Simulation summary

Cu1 Ni2 O4 (space group Fd-3m, No. 227), double counting: fixed, bands: r2scan, kelvin: 600 | r2SCAN+DMFT at 600 K with a fixed double counting | sensitivity of the electrical resistivity to a factor-of-ten decrease in the assumed scattering rate: 42 % | paramagnetic DMFT electronic thermal conductivity at 600 K: 6.4 W m⁻¹ K⁻¹
Li3Zr3TiNi4In3Pb (space group Cm) | HSE06 | theoretical electronic band gap: 0.65 eV
Be2 Pd1 S3 (space group P-4m2, No. 115), temperature: 300 | Boltzmann equation in PET-MAD, on a structure that the potential relaxed and DFT didn't | wave-like tunneling fraction of κL at room temperature from the Boltzmann transport equation with a machine learning potential: 0.22 % | proportion of heat-carrying phonon scattering due to 4-phonon interactions at room temperature (Peierls-Boltzmann equation, machine-learning force field): 4.9 % | Λ50 at room temperature (phonon BTE, MLIP): 91.6 nm | κL along a at room temperature (MLIP, BTE): 53.67 W m⁻¹ K⁻¹ | κph,b (300 K, MLIP + BTE): 53.67 W m⁻¹ K⁻¹ | c-axis lattice thermal conductivity at room temperature from the Boltzmann transport equation with a machine-learned potential: 14.03 W m⁻¹ K⁻¹
Rh2MnAl (space group Fm-3m) | r2SCAN | E_form: -0.85 eV atom⁻¹
Be1 Li2 Sn1 Te4 (101) surface (space group Pc, No. 7) | r2SCAN+rVV10 | surface formation energy: 0.45 J/m^2
ordered BaZr0.75Ti0.25O3 (space group P4/mmm, No. 123) | r2SCAN | V/N: 14.4 Å³ per atom
Ag2 N1 Pd1 V2 (space group P-3m1, No. 164) | r2SCAN | E_form: -0.54 eV atom⁻¹
Ru2 Sc1 Ti1 (space group Fm-3m, No. 225) | PBEsol | E_form: -0.62 eV atom⁻¹
nitrogen trifluoride (10-12) surface (space group P63mc, No. 186) | r2SCAN+rVV10 | surface formation energy: 0.09 J/m^2
Li1 N3 Ti2 (131) surface (space group C2/m, No. 12) | r2SCAN | surface formation energy: 1.13 J/m^2
Be2 N3 V1 (space group Cmc21, No. 36) | r2SCAN | V/N: 8.7 Å³ per atom
Nb1 O5 V1 (space group Cm, No. 8) | r2SCAN+rVV10 | shear modulus: 46 GPa | E-modulus: 123 GPa
Fe8 Sn1 (2-1-13) surface (space group R-3, No. 148) | r2SCAN | WF: 4.61 eV
ordered KIn0.75Ga0.25P (space group Pm, No. 6) | r2SCAN | theoretical electronic band gap: 0.74 eV
Cd3 O4 Sr1 (space group Pm-3m, No. 221) | HSE06 | theoretical electronic band gap: 1.00 eV
O6 Sn1 Ta2 (space group C2/c, No. 15) | Meep, on r2SCAN with the gap of HSE06 | zone efficiency of a planar lens at 532 nm: 54 %
ScMn2Ge2 (space group I4/mmm) | r2SCAN | E_form: -0.45 eV atom⁻¹
Ag2 O4 Pt1 Zn1 (space group P-31m, No. 162) | HSE06 | E_form: -0.61 eV atom⁻¹
In1 Sn4 Sr1 (space group Immm, No. 71) | r2SCAN | theoretical electronic band gap: 0.00 eV
Nb1 Np1 O6 (space group R-3, No. 148) | r2SCAN | compression modulus: 34 GPa
anti-ThCr2Si2-type La2BiO2 | r2SCAN | ΔR between polarizations at 633 nm: 24 points | mean interband contribution to Im ε between 800 and 2500 nm: 0.3 | spectrally averaged (700–1350 nm) volume-normalised absorption of a small nanosphere in water: 28.0 μm² per μm³ | spectrally averaged (400–700 nm) volume-normalised absorption of a small nanosphere in water: 6.2 μm² per μm³
In1 P1 S2 Se2 (space group P1, No. 1) | r2SCAN+rVV10 | E_form: -0.42 eV atom⁻¹
O8 Sc4 Ti1 (space group Cm, No. 8) | DD-r2SCANH | Eg^dir − Eg (DD-r2SCANH): 0.00 eV
PtSnSe (space group R3) | r2SCAN+rVV10 | E_form: -0.65 eV atom⁻¹
Au4 Se4 Si1 (space group Pban, No. 50) | r2SCAN+rVV10 | theoretical minimum direct band gap: 1.12 eV
As1 Rh1 S1 (space group P213, No. 198) | HISS | theoretical HISS band gap: 2.34 eV | theoretical smallest vertical gap relative to the band gap Eg, both from HISS: 0.34 eV; vs experiment: As1 Rh1 S1 (phase not stated): band gap = 1.2 eV
La5 O13 Si3 (11-20) surface (space group P63/m, No. 176) | r2SCAN | surface formation energy: 0.75 J/m^2
As1 Br2 Y2 (space group R-3m, No. 166) | vdW-DF3-opt2 | D_calc: 5.00 g/cm³ | signed distance to the hull of all other phases (positive above): -75 meV/atom | electronic DOS g(EF): 0.27 per eV per atom
As1 Hg1 P1 (space group I212121, No. 24) | HSE06 | theoretical electronic band gap: 0.00 eV
N1 Ni3 Zn1 (space group P63/mmc, No. 194) | r2SCAN | compression modulus: 193 GPa
ordered CdTe0.8S0.2 (space group R3m, No. 160) | HSE06 | theoretical electronic band gap: 1.13 eV
HfO2 (space group P42/nmc) | r2SCAN | shear modulus: 64 GPa | E-modulus: 173 GPa; vs experiment: HfO2 (P21/c): shear modulus = 109.2 GPa (powder, sonic resonance at room temperature); HfO2 (monoclinic, P21/c): Young's modulus = 240 GPa (298 K)